DFT results

At the DFT (PBE) level, HfTa2NbO8 (Imm2) (-2% uniaxial strain along [010]) shows an average volume per atom of 12.1 A^3/atom.
According to SevenNet-l3i5 (machine-learned potential), ZrWN2 (P-6) has an average volume per atom of 12.1 A^3/atom.
At the MACE-MPA-0 (machine-learned potential) level, tetragonal SrMn2BiO6 (strontium manganese bismuth oxide) (I4mm) (uniaxial [100] strain of -3.6%) shows an average volume per atom of 12.2 A^3/atom.
According to PET-OMAD-S (machine-learned potential), monoclinic Ge5Si3Sn2 (Cm) (under biaxial strain of +1.2% in the (100) plane) has an average volume per atom of 24.2 A^3/atom.
At the SevenNet-l3i5 (machine-learned potential) level, tetragonal intermetallic Ta3NbRu4 (I4/mmm) (at 4 GPa) shows an average volume per atom of 15.9 A^3/atom.
According to DFT (r2SCAN), RuV2WO10 (Pmn21) (+3% biaxial strain in the (001) plane) has an average volume per atom of 15.7 A^3/atom.
At the DFT (PBE) level, Nb2S5 (I4/mmm) shows an average volume per atom of 34.5 A^3/atom.
According to DFT (PBE), tetragonal Fe (I4/mmm) (uniaxial [100] strain of -0.8%) has an average volume per atom of 10.7 A^3/atom. In the lab, unstrained Fe (Im-3m) shows a volume of 11.78 Å³/atom (diffraction).
At the DFT-LDA level, trigonal As2CdGe (P3m1) (at 2 GPa) shows an average volume per atom of 24.0 A^3/atom.
At the DFT (PBEsol) level, tetragonal AsNbO4 (P-4m2) shows an average volume per atom of 10.8 A^3/atom.
At the SevenNet-0 (machine-learned potential) level, B2 CoGa (Pm-3m) shows an average volume per atom of 12.0 A^3/atom. In experiments on it, the volume is 11.92 Å³/atom (diffraction).
According to SCAN, tetragonal intermetallic HfTa (P4/mmm) has an average volume per atom of 19.4 A^3/atom.
At the DFT (PBE) level, MgCNi3 (Pm-3m) shows an average volume per atom of 11.1 A^3/atom.
According to DFT (PBEsol), rhombohedral CdO6Si2Zn (R3) (uniaxial [1-100] strain of -1.5%) has an average volume per atom of 9.7 A^3/atom.
At the DFT (PBEsol) level, trigonal Hg2S3SeZn2 (P3m1) shows an average volume per atom of 23.0 A^3/atom.
According to PBE+D3, Hg2H (P-3m1) has an average volume per atom of 18.4 A^3/atom.
At the DFT (PBEsol) level, fcc Au shows an average volume per atom of 17.0 A^3/atom. In experiments on it, the volume is 16.88 Å³/atom (293 K, diffraction).
At the PET-MAD-S 1.6+D3(BJ) (machine-learned potential) level, SbSBr (Pnma) (+2.4% biaxial strain in the (100) plane) shows an average volume per atom of 27.6 A^3/atom. Measurements on unstrained SbSBr (Pnma) find a volume of 26.18 Å³/atom (diffraction).
At the DFT (PBEsol) level, InGaAsSb (Cm) shows an average volume per atom of 28.4 A^3/atom.
At the DFT (PBEsol) level, trigonal Cd2MgSeTe2 (P3m1) (uniaxial [1-100] strain of -2.4%) shows an average volume per atom of 31.3 A^3/atom.
According to DFT (PBE), cubic Br6K3P (Fm-3m) (at 1 GPa) has an average volume per atom of 34.7 A^3/atom.
According to DFT-LDA, Sr3Hf3In2C2 (P-4m2) has an average volume per atom of 21.8 A^3/atom.
According to DFT (PBE), trigonal intermetallic AuAg2In (P3m1) (under biaxial strain of -2.4% in the (11-20) plane) has an average volume per atom of 19.3 A^3/atom.
According to DFT (PBE), tetragonal intermetallic RuRhAl2 (P4/mmm) (uniaxial [110] strain of +1%) has an average volume per atom of 13.6 A^3/atom.
At the DFT (PBEsol) level, orthorhombic intermetallic Mn3CuZn4 (Cmmm) shows an average volume per atom of 12.6 A^3/atom.
At the vdW-DF-C09 level, orthorhombic CdP2 shows an average volume per atom of 22.9 A^3/atom. Experiment gives it a volume of 23.07 Å³/atom (diffraction).
According to DFT-LDA, CdSO4 (Cmcm) has an average volume per atom of 11.7 A^3/atom. Experimentally, CdSO4 (Pmn21) has a volume of 12.12 Å³/atom (diffraction).
At the rSCAN level, Al3As2Sb (P3m1) shows an average volume per atom of 25.0 A^3/atom.
According to DFT (PBEsol), hexagonal LaCrGe3 (lanthanum chromium germanide) (P63/mmc) has an average volume per atom of 18.4 A^3/atom. Measurements on LaCrGe3 (P63/mmc) find a volume of 19.20 Å³/atom (295 K, diffraction).
At the DFT (PBE) level, SiGe (P63/mmc) shows an average volume per atom of 18.3 A^3/atom.
At the PET-MAD-S 1.6 (machine-learned potential) level, NaMo6Se8 (R-3) (+1.2% biaxial strain in the (0001) plane) shows an average volume per atom of 21.8 A^3/atom. When unstrained NaMo6Se8 (R-3) is measured, the volume is 20.66 Å³/atom (300 K, diffraction).
According to rev-vdW-DF2, tetragonal AsF5 (I4/m) (under biaxial strain of -0.5% in the (001) plane) (remark: doubtful) has an average volume per atom of 13.3 A^3/atom. Experimentally, unstrained AsF5 (P63/mmc) has a volume of 15.42 Å³/atom (diffraction).